| Crystal | Space group | System | Functional | Remark | Static εr | lab value |
|---|---|---|---|---|---|---|
| TiSiC2 | P3m1 | +3% biaxial strain in the (0001) plane, other dimensions held | GGA-PBEsol | - | 20 | - |
| ScAl5N6 | C2/m | -2% uniaxial strain along [010] | GGA-PBEsol | - | 23 | - |
| ordered Mg0.5Zn0.5O | C2/m | - | GGA-PBEsol | - | 16 | - |
| TiO2 | Pnma | - | GGA-PBEsol | - | 13 | TiO2 (phase not stated): static permittivity = 100 (same at 1 MHz) |
| ZrO2 | P42/nmc | - | r²SCAN | - | 55 | static permittivity = 26 (tetragonal, ceramic, 298 K, at 100 kHz) |
| P-gold(I) bromide | - | +2.4% biaxial strain in the (001) plane, other dimensions held | PBE+D3(BJ) | - | 6 | - |
| ordered Ge0.75Si0.25O2 | Cmmm | +1.5% biaxial strain in the (100) plane | GGA-PBE | - | 16 | - |
| rhombohedral perovskite potassium niobate | - | - | GGA-PBE | - | 28 | KNbO3 (Amm2): static permittivity = 1000 (component relevant to r42) |
| Ag2H6SeSO10 | P1 | - | GGA-PBEsol | - | 8 | - |
| GaAl3P2As2 | Pm | +2.4% uniaxial strain along [001] | GGA-PBEsol | doubtful | 12 | - |
| ordered Ge0.5Si0.5O2 | P-42_1m | +1.5% uniaxial strain along [001], other dimensions held | GGA-PBEsol | - | 13 | - |
| zirconium silicate | Cmmm | - | GGA-PBEsol | - | 28 | ZrSiO4 (zircon, I41/amd): static permittivity = 12 (ceramic, approximate value) |
| Mg4SSe2Te | P3m1 | - | GGA-PBE | - | 8 | - |
| Al3BP4 | P-43m | - | LDA | doubtful | 11 | - |
| zinc-blende ZnS | F-43m | - | GGA-PBEsol | - | 9 | static permittivity = 8.3 (sphalerite, at 10^12 Hz) |
| scheelite-type calcium selenate | - | on the lattice of CaMoO4 | GGA-PBE | - | 14 | - |
| Ba2TiSnO6 | Fm-3m | +1.5% biaxial strain in the (110) plane | GGA-PBE | - | 47 | - |
| calcium phosphide | P-3m1 | +2% uniaxial strain along [11-20], other dimensions held | GGA-PBEsol | - | 18 | - |
| calcium oxide | - | - | LDA | - | 15 | static permittivity = 11.1 (infrared dielectric response) |
| rock-salt calcium selenide | - | +1.2% uniaxial strain along [111] | GGA-PBEsol | - | 12 | unstrained CaSe (Fm-3m): static permittivity = 7.8 |
| MgS2 | R-3m | started as R-3m | r²SCAN | - | 8 | - |
| ZrHfO4 | Cmmm | - | GGA-PBEsol | - | 30 | Hf0.5Zr0.5O2 (alloy): static permittivity = 61 (10 nm film, 1 kHz, zero bias, oxygen-deficient (0.1 s ozone dose), mixed orthorhombic/tetragonal, small-signal capacitance) |
| B1 cadmium sulfide | - | at 3 GPa | GGA-PBE | - | 29 | CdS (hexagonal, P63mc) at ambient pressure: static permittivity = 8.9 (single crystal) |
| silver sulfide | Cmcm | +2.4% biaxial strain in the (100) plane, other dimensions held | GGA-PBEsol | doubtful | 12 | unstrained Ag2S (P21/c): static permittivity = 10 (300 K) |